Computed values

ordered Mg0.2Zn0.8O (space group Imm2), -1.2% uniaxial strain along [010] by PBEsol → volume 11.8 Å³ per atom
Ni3PdGe4 (space group Pm) by PBEsol → volume 13.8 Å³ per atom
ErGa2 (space group P6/mmm), -0.5% biaxial strain in the (10-10) plane by PBEsol → volume 19.3 Å³ per atom [measured: unstrained ErGa2 (P6/mmm): volume 20.26 Å³/atom (diffraction)]
GeHf3O8 (space group Pmmm) by PBE (remark: doubtful) → volume 12.2 Å³ per atom
YSc2InN4 (space group I4/mmm), +2.25% uniaxial strain along [100] by optB88-vdW → volume 13.0 Å³ per atom
ordered LiTa0.5Nb0.5S3 (space group R3) by MACE-MPA-0 (machine-learned potential) → volume 19.6 Å³ per atom
TiWO5 (space group Amm2), -1.5% biaxial strain in the (010) plane by MACE-MPA-0 (machine-learned potential) (remark: doubtful) → volume 13.3 Å³ per atom
ordered ZnS0.25Se0.75 (space group Pm) by Stillinger-Weber (force field) → volume 22.1 Å³ per atom
ordered ZrSi1.5Ge1.5C (space group R3m) by PBE → volume 17.7 Å³ per atom
ordered Ca0.5Sr0.5SnO3 (space group P4/mmm) by PET-OMat-S (machine-learned potential) → volume 13.7 Å³ per atom
TiBi2AlO6 (space group R3) by MACE-MPA-0 (machine-learned potential) → volume 12.1 Å³ per atom
NbAlB4 (space group Pmmm) by PBE → volume 8.9 Å³ per atom